First-principles data

1. antifluorite Mg₂Ge (space group Fm3̄m), at the r²SCAN equilibrium geometry: PBE0 calculated VBM–CBM gap 1.11 eV; vs measured: band gap 0.54 eV (polycrystal)
2. Li2In2GeSe6 (space group Cc): r²SCAN ΔEf -0.84 eV per atom
3. CsCl-type CsBr (space group Pm-3m): HSEsol a 4.249 Å; vs measured: a = 4.29 Å (CsCl type (B2), 298 K)
4. Ca2Ta2O7 (space group C2): PBE+D3 ΔEf -3.09 eV per atom
5. orthorhombic LiBH₄: PBE0 calculated lowest direct bandgap 9.07 eV
6. delafossite CuInO₂: PBE0 mean atomic volume 13.7 Å^3/atom; vs measured: volume 13.60 Å³/atom (diffraction)
7. monoclinic CaV₂O₆ (space group C2/m): GGA-PBEsol ε_inf 3.87
8. hexagonal Laves phase CaMg₂: revPBE ΔEf -0.12 eV per atom; vs measured: formation enthalpy -39.4 kJ/mol (Laves phase, 298 K, acid solution calorimetry)
9. LiV3O8 (space group P21/m): r2SCAN+rVV10 cohesive energy 5.81 eV per atom
10. cubic Sr(NO₃)₂ (space group Pa3̄): HSE ε(0) 6.4; vs measured: static permittivity 5.3 (cubic, single crystal)
11. trirutile NiTa₂O₆: r2SCAN+rVV10, corrected for spin-orbit coupling calculated VBM–CBM gap 2.73 eV
12. D024 TiPd3 (space group P63/mmc): r²SCAN mean atomic volume 14.9 Å^3/atom; vs measured: TiPd3 (Pm-3m): volume 13.94 Å³/atom (diffraction)
13. MnPS3 (space group C2/m): revPBE (remark: it relaxed far from the starting structure; in its own antiferromagnetic order) net magnetic moment μ 0.00 μ_B/atom
14. monoclinic CrS: vdW-DF-cx spin contribution to the Cr magnetic moment 2.30 μ_B; vs measured: ordered moment 3.4 μB (for Cr, 77 K)
15. marcasite FeTe₂: HSEsol ΔEf -0.09 eV per atom; vs measured: formation enthalpy -17.2 kcal/mol (298 K)
16. alpha-WSi₂: vdW-DF3-opt2 a 3.221 Å, lattice parameter c 7.850 Å; vs measured: a = 3.211 Å
17. cubic Er₃Al₅O₁₂ (space group Ia3̄d): BEEF-vdW ΔEf -3.32 eV per atom
18. cubic ZrW₂O₈ (space group P2₁3): HSEsol calculated VBM–CBM gap 5.23 eV; vs measured: optical gap 4.0 eV (at an unstated temperature)
19. cubic ZrB₁₂ (space group Fm3̄m): HSE ΔEf -0.22 eV per atom
20. monoclinic Tl₂SnS₃ (space group C2/m): HSEsol mean atomic volume 27.0 Å^3/atom; vs measured: volume 27.15 Å³/atom (diffraction)
21. wurtz-stannite Li₂CdGeS₄: r²SCAN cohesive energy 3.49 eV per atom
22. cerussite (PbCO₃): PBE0 mean atomic volume 13.7 Å^3/atom; vs measured: volume 13.54 Å³/atom (diffraction)
23. cubic CoSb₃ (space group Im3̄): r2SCANh Debye temperature (ΘD) 350 K; vs measured: Debye temperature 307 K (from the speed of sound)
24. monoclinic K₂FeGe₃Se₈ (space group P2₁): MS2 ΔEf -0.59 eV per atom